Simulation summary

Formula  Space group  System  Theory  Volume [Å^3/atom]  measured
ordered Sn0.375Si0.125Ge0.5  P3m1, no. 156  uniaxial [0001] strain of +3%  PBE  28.3  -
W7Ru  P-4m2  -  PET-OMat-S (machine-learned potential)  16.2  -
Cd1 Hg1 S3 Zn1  P3m1, no. 156  biaxially strained by +1% in the (0001) plane  Stillinger-Weber (force field)  23.4  -
ordered Ta0.625Nb0.375C  R3m, no. 160  uniaxial [0001] strain of +0.75%  PBE  11.3  -
Al3 O6 Sc1  R3, no. 146  -  PBEsol  9.2  -
CsCl-type AuMg  -  -  PBE  18.0  volume 17.48 Å³/atom (diffraction)
NbRu  P4/mmm  +1.2% uniaxial strain along [110]  PBEsol  15.5  unstrained NbRu (P4/mmm): volume 15.88 Å³/atom (diffraction)
Au1 Li1 Sn1  P63/mmc, no. 194  -  PBE  19.9  volume 19.01 Å³/atom (diffraction)